Calculated properties

Crystal & Space group & System & Theory & Remark & Result & expt. \\
\hline
Al2UO6 & P-31m & - & r2SCANh & - & calculated energy gap 2.64 eV & - \\
WSnNaCs$_{4}$O$_{3}$F$_{9}$ (11$\bar{2}$) & Pm & - & r2SCAN & - & surface energy 0.25 J/m2 & - \\
Na2Mo2O7 & C2/m & (111) surface & PBEsol & - & surface energy 0.26 J/m2 & - \\
HfAg$_{3}$LiTe$_{4}$ & P$\bar{4}$3m & - & r2SCAN+rVV10 & - & heat of formation -0.53 eV/atom & - \\
Pb$_{2}$BaF$_{6}$ & Pnma & - & r2SCAN+U & - & mass per unit volume 7.41 g/cm³; energy relative to competing phases 12 meV/atom & - \\
Nd2MgSiO6 & P21/c & - & r2SCAN & - & heat of formation -3.40 eV/atom & - \\
Zr$_{5}$H$_{4}$S$_{2}$ & I4/mmm & - & r2SCAN & - & K$_{0}$ 122 GPa & - \\
Ag5Pb3Zn8In(AsO4)12 & C2 & - & r2SCAN & - & heat of formation -1.29 eV/atom & - \\
V$_{3}$Ta$_{5}$Cs$_{8}$N$_{16}$ & P$\bar{4}$3m & - & r2SCAN & - & K$_{0}$ 94 GPa & - \\
Cs6Pb5GaBr18 & P-1 & (10-1) surface & r2SCAN+rVV10 & perhaps lowered by a distortion & surface energy 0.21 J/m2 & - \\
Ir$_{12}$Ta$_{3}$Ge$_{2}$ & Amm2 & - & r2SCAN & - & net spin moment 0.00 μ_B/atom & - \\
Na3SbO & P-1 & - & r2SCAN & - & mass per unit volume 3.02 g/cm³; energy relative to competing phases 54 meV/atom; cohesive energy (E$_{coh}$) 2.77 eV/atom & - \\
Be$_{3}$BN$_{3}$ & P6$_{3}$/mmc & - & DD-RSH-CAM & - & calculated E$_{g}$^dir − E$_{g}$ (DD-RSH-CAM) 1.03 eV & - \\
Al$_{2}$Y$_{3}$Ca$_{3}$ & Im$\bar{3}$m & - & r2SCAN & - & mass per unit volume 3.14 g/cm³; energy relative to competing phases 151 meV/atom; cohesive energy (E$_{coh}$) 3.32 eV/atom; D(E$_{F}$) 0.59 per eV per atom & - \\
Au$_{2}$PtCs$_{2}$ (010) & Cmce & - & r2SCAN+rVV10 & - & vacuum work function 1.60 eV & - \\
TaTe & P4/nmm & - & r2SCAN+rVV10 & - & average volume per atom 23.8 Å3/atom & - \\
BaZnSi & P-6m2 & - & r2SCAN & - & average volume per atom 26.7 Å3/atom & BaZnSi (P63/mmc): volume 26.90 Å³/atom (diffraction) \\
ZrCa$_{2}$O$_{4}$ & Pmc2$_{1}$ & - & r2SCAN & - & average volume per atom 13.1 Å3/atom & - \\
Ba$_{2}$SrO$_{5}$ & I4/mmm & - & r2SCAN & without LO-TO splitting & ω$_{max}$(Γ) 945 cm^-1 & - \\
PtNiBa$_{2}$O$_{6}$ & R$\bar{3}$m & - & r2SCAN+U & - & shear elastic modulus 38 GPa; elastic modulus (E) 103 GPa & - \\
GaLi$_{3}$K$_{2}$Se$_{4}$ & Ibam & - & the study of doping limits (r2SCAN, against HSE06's band edges) & - & lowest Fermi level attainable by p-type doping, referenced to the VBM 0.23 eV; n-type doping limit below the conduction band minimum 0.68 eV & - \\
Sr$_{3}$Se$_{2}$Br$_{2}$ & R$\bar{3}$m & - & r2SCAN+rVV10 & - & net spin moment 0.00 μ_B/atom & - \\
YThSi2 & Pmma & (001) surface & r2SCAN & on the Th side of (001), next to Th, at a higher saddle than the lowest, with the bond at 1.29 Å & r²SCAN transition state energy for dissociative chemisorption of N$_{2}$ -0.87 eV & - \\
W$_{2}$TaKTe$_{3}$ (20$\bar{1}$) & P2$_{1}$/m & - & r2SCAN+rVV10 & - & surface energy 0.34 J/m2 & - \\